Simulation summary

V2TiCrRbO8 (#8)
functional: r2SCAN+U
energy above competing phases: 9 meV/atom

CuCsSeS3 (#198)
functional: r2SCAN+rVV10
magnetic moment: 0.00 μB per atom

potassium pentaselenide (#19)
functional: G0W0 from r2SCAN (with r2SCAN's spin-orbit coupling added)
calculated least direct gap by G0W0 with spin-orbit coupling: 1.87 eV
calculated excess of the least direct gap over the band gap by G0W0 with spin-orbit coupling: 0.03 eV

Tl2KCl3 (#65)
functional: DFT-r2SCAN
density: 4.94 g/cm³
energy above competing phases: 10 meV/atom

NaScTi2O6 (C2/c)
functional: DFT-r2SCAN
bulk modulus: 81 GPa

Re2Ta3B2 (#65)
functional: DFT-r2SCAN
density: 16.93 g/cm³
energy above competing phases: 0 meV/atom
cohesive energy: 8.03 eV/atom
states at Fermi level: 0.26 per eV per atom

Al3Ca3SrSi5 (#156)
functional: DFT-r2SCAN
formation energy: -0.42 eV per atom

SnCdRu4Ta2 (#141)
functional: r2SCAN+rVV10
volume: 15.6 Å³ per atom

Ti4Nb2GaAlH2 (C2)
functional: DFT-r2SCAN
bulk modulus: 140 GPa

15R-ZnS (R3m), temperature: 300
functional: Boltzmann equation in r2SCAN+rVV10
mean lattice thermal conductivity in r2SCAN with dispersion forces at 300 K: 31.2 W/(m K)
lattice thermal conductivity in its worst direction at 300 K by the Boltzmann equation in r2SCAN: 30.48 W/(m K)
ratio of the best direction's lattice thermal conductivity to the worst's at 300 K by the Boltzmann equation in r2SCAN: 1.03
mean width of the phonons, as a share of their frequency, at 300 K by the Boltzmann equation in r2SCAN: 1.57 %
share of the lattice thermal conductivity that is tunnelling between modes at 300 K by the Boltzmann equation in r2SCAN: 0.60 %
experiment: ZnS (F-43m): thermal conductivity = 27 W/(m K) (300 K)

GaNi3Te2 (#194)
functional: DFT-r2SCAN
resistivity at 300 K of a square wire 8 nm wide in r2SCAN: 24.1 μΩ cm

Cs3AsTe3 (#11)
functional: r2SCAN+rVV10
density: 4.68 g/cm³
energy above competing phases: -3 meV/atom
cohesive energy: 2.80 eV/atom

TiO(SeO3) (P212121)
functional: r2SCAN+rVV10
energy above competing phases: 31 meV/atom

ordered NaIn0.5Ga0.5Sn2 (#4)
functional: r2SCAN+rVV10
density: 5.23 g/cm³
energy above competing phases: 8 meV/atom
cohesive energy: 2.93 eV/atom

Sn3Te2Se (P3m1), (01-12) surface
functional: r2SCAN+rVV10
remark: may be polar
surface energy: 0.41 J/m²

inverse spinel magnesium indium sulfide (#74), bands: hse06, direction: fastest, kelvin: 300, field: 100, length: 50, mass: 0.3
functional: ensemble Monte Carlo (on r2SCAN's valleys corrected by HSE06, with an input set by hand)
remark: with an input chosen by hand
mean velocity of electrons over their first 50 nm at 100 kV/cm: 0.98 10⁷ cm/s
electron mobility along the field by Monte Carlo: 150 cm²/(V s)

Po2Te3(01-18) slab (#166)
functional: DFT-PBEsol
work function: 4.53 eV

Mg4B6O12Te(3 1 0) slab (#217)
functional: DFT-r2SCAN
surface energy: 1.04 J/m²

AuIr9Zr6Hf4Ge2Sb8(1 5 -1) slab (#8)
functional: r2SCAN+rVV10
remark: may be polar
surface energy: 1.99 J/m²

V3Ti4SbO18 (#1)
functional: DFT-r2SCAN
density: 4.57 g/cm³
energy above competing phases: 46 meV/atom
cohesive energy: 6.02 eV/atom

Be2MoC2 (#164)
functional: r2SCAN, for the best-conducting or the mean polarisation
remark: above a zero of ε1 at 0.52 eV that is too damped to count
energy of the lowest plasmon for the best-conducting or the mean polarisation: 23.60 eV

Ir3ScB (#127)
functional: DFT-r2SCAN
remark: the magnetic order is undecided
magnetic moment: 0.00 μB per atom

HfSr2Se4 (#55), temperature: 900, bands: hse06, carriers: electrons, doping: 19
functional: perturbation theory (r2SCAN)
electronic permittivity, as AMSET was given it: 6.3

Mg4CsP3 (#123), temperature: 300
functional: Boltzmann equation in PET-MAD, on a structure that the potential relaxed and DFT didn't
mean lattice thermal conductivity at 300 K by the Boltzmann equation in a learned potential: 3.79 W/(m K)
mean lattice thermal conductivity with one isotope of each element at 300 K by the Boltzmann equation in a learned potential: 3.86 W/(m K)
mean width of the phonons, as a share of their frequency, at 300 K by the Boltzmann equation in a learned potential: 1.71 %
share of the lattice thermal conductivity that is tunnelling between modes at 300 K by the Boltzmann equation in a learned potential: 3.20 %
share of the heat-carrying phonons' scattering that is by four-phonon collisions at 300 K by the Boltzmann equation in a learned potential: 10.1 %
free path beyond which half of the heat is carried at 300 K by the Boltzmann equation in a learned potential: 15.5 nm